According to r²SCAN+D3(BJ), Ca3PSb in Pmm2, no. 25 (biaxial ε∥ = -0.75%, (010) plane) has an energy relative to the unstrained cell of 0.827 meV/atom and a mean in-plane stress, positive in tension of -0.410 GPa.
According to PBE+D3(BJ), Sn2SSe3 in P3m1, no. 156 has a volume of 25 Å³/atom.
At the WC level, WNb in Cmmm, no. 65 (fixed TaNb cell) shows a density of states within about 0.2 eV of the Fermi level of 0.717 states/eV per atom and a mean Fermi velocity of 6.664 10⁵ m/s.
According to GW (G₀W₀@PBE), w-BN in P63mc (-2.4% biaxial strain in the (0001) plane) has a calculated band gap of 6.5 eV. Measurements on unstrained BN (hexagonal, P63/mmc) find a band gap of 6.4 eV (approximate).
According to DFT-LDA, an isolated sheet of HfSnS2Se2 has a formation energy of -0.9 eV/atom.
According to PW91, La4Mn3FeSi4 in I-42m, no. 121 has a net magnetic moment of 0.4 μB/atom.
At the PET-OMAD-S (machine-learned potential) level, PdAu2In3 in Cmmm, no. 65 (remark: doubtful: it relaxed to a cell whose proportions differ from the given one's by over 8%) shows a lowest optical phonon at the zone centre (negative if imaginary) of 33.43 cm⁻¹.
According to DFT (PBE), CoNi3Si8 in R-3m, no. 166 has a lattice constant a of 3.826 Å, a lattice constant c of 37.48 Å, a density of 4.818 g/cm³ and a mean distance to the nearest neighbour of 2.322 Å.
At the r2SCAN meta-GGA level, IrCo3 in Pm-3m (on the lattice of TaCo3) (remark: doubtful) shows a mean Fermi velocity of 3.946 10⁵ m/s.
At the GFN1-xTB (tight binding) level, SnSi3 in Fmm2 (+1.8% shear strain between [100] and [001]) shows an energy relative to the unstrained cell of 0.645 meV/atom and a shear stress of 0.453 GPa.
At the DFT (PBEsol) level, BiAl3O6 in Cm, no. 8 shows a formation energy of -2.4 eV/atom.
At the SCAN level, TaWN2 in P-6m2, no. 187 (remark: doubtful: it includes the strain energy of another functional's geometry) shows a formation energy of -0.7 eV/atom.
According to PET-OMat-S (machine-learned potential), Al4PAs3 in P3m1 has a formation energy of -0.5 eV/atom.
According to DFT (PBE), InGaN2 in Pmc21, no. 26 (ε_[001] = -1.5%, uniaxial) has a longest distance from In to its first shell of neighbours of 2.181 Å.
At the GW (G₀W₀@PBE) level, WO3 in Pm-3m, no. 221 (ε_biax = +1% in the (001) plane, all other strains zero) shows a calculated smallest direct gap of 2.132 eV. Measurements on unstrained WO3 (P21/c) find a smallest direct gap of 3.5 eV (direct optical gap, photoelectrochemical).
At the DFT (PBEsol) level, TaVF in Cm (+2% biaxial strain in the (001) plane) shows a density of states within about 0.2 eV of the Fermi level of 0.654 states/eV per atom, a mean Fermi velocity of 3.245 10⁵ m/s, an energy relative to the unstrained cell of 8.135 meV/atom and a mean in-plane stress, positive in tension of 4.600 GPa.
According to DFT (PBEsol), ScAlP2 in P4/mmm, no. 123 (remark: without LO-TO splitting) has a highest zone-center phonon frequency of 348 cm-1.
At the SevenNet-l3i5 (machine-learned potential) level, Pd3Ru2NiSi3 in Pm, no. 6 (remark: without LO-TO splitting) shows a highest zone-center phonon frequency of 385 cm-1.
At the DFT (PBEsol) level, NbP in I41md, no. 109 (biaxial ε∥ = -1%, (110) plane) (remark: without LO-TO splitting) shows a highest zone-center phonon frequency of 398 cm-1. As measured, unstrained NbP (non-centrosymmetric body-centred tetragonal (NbAs type), I41md) has a highest zone-centre phonon of 389.2 cm⁻¹ (single crystal, 300 K, polarized micro-Raman).
At the DFT (PBEsol) level, Al4PAs2Sb in P3m1, no. 156 (fixed Ga4PAs2Sb cell) shows a bulk modulus of 72 GPa.
At the PBE0@PBE level, InB7N8 in Cmm2, no. 35 shows a calculated band gap of 4.7 eV.
According to r2SCAN meta-GGA, Ni2SbAsO6 in Cmcm, no. 63 has a largest spin moment on one atom of 1.680 μB.
At the DFT (PBEsol) level, BaSiSb2 in P3m1, no. 156 shows a volume of 34 Å³/atom.
According to TPSS, In2AsSb in R3m, no. 160 (remark: doubtful: it includes the strain energy of another functional's geometry) has a formation energy of -0.1 eV/atom.